MgCdTe2 (P-4m2), +1.2% biaxial strain in the (001) plane by LAK -> volume 36 Å³ per atom
In₇N₃Sb₄ (R3, no. 146), external pressure of 6 GPa by HSE (remark: doubtful) -> theoretical smallest direct gap 0.324 eV
CoZn₂Al₆ (P6̄2m, no. 189) by GGA-PBEsol -> volume 15 Å³ per atom
2H-molybdenum ditelluride, +2.4% shear deformation between [112̄0] and [0001] by r2SCAN+rVV10 -> lowest optical phonon at the zone centre (negative if imaginary) 22.26 cm⁻¹
Hf₂SSe₂Te (P3m1, no. 156), fixed Ge₂SSe₂Te cell by HSE -> theoretical band gap 0.0 eV
TiNbAu (P4/nmm, no. 129) by HSE (remark: without LO-TO splitting) -> highest zone-center phonon 257 cm⁻¹
AgCu₂PS₄ (Pmn2₁, no. 31), -1.6% (001) biaxial strain by r²SCAN -> lowest optical phonon at the zone centre (negative if imaginary) 40.47 cm⁻¹, mean electronic relative permittivity 7.888, long-wavelength refractive index (mean over directions) 2.808
LaYMo2N6 (Amm2) by GGA-PBEsol (remark: doubtful) -> mean electronic relative permittivity 9.777, long-wavelength refractive index (mean over directions) 3.127
YSeI (Pmmn, no. 59), -2% (001) biaxial strain by optB88-vdW -> volume 35 Å³ per atom
AlAsSiSe (P3m1, no. 156) by optB88-vdW -> hole mass (harmonic mean over directions) 0.324 m_e, shear modulus (Hill average) 20.26 GPa, Young's modulus (Hill average) 50.55 GPa, elastic constant C11 114.1 GPa, elastic constant C12 25.08 GPa
TiPdPtTe₃Se₃ (R3, no. 146) by r²SCAN (remark: doubtful: it includes the strain energy of another functional's geometry) -> formation energy -0.6 eV per atom
ZnTe (P6422), +2.4% biaxial strain in the (11-20) plane, other dimensions held by GGA-PBEsol (remark: without LO-TO splitting) -> highest zone-center phonon 181 cm⁻¹; vs experiment: unstrained ZnTe (F-43m): highest zone-centre phonon = 176.8 cm⁻¹ (inelastic neutron scattering at room temperature)
Sc₃As₂Bi (P3̄m1, no. 164) by r²SCAN -> formation energy -1.3 eV per atom
SbPTeSe₂ (Cm, no. 8) by rVV10 -> theoretical band gap 0.2 eV
Rh₂PdZn₃ (P4/mmm, no. 123), external pressure of 4 GPa by PET-OMAD-S (machine-learned potential) -> lowest optical phonon at the zone centre (negative if imaginary) 110.3 cm⁻¹
Y2CuAgSn (Amm2) by vdW-DF3-opt2 -> theoretical band gap 0.0 eV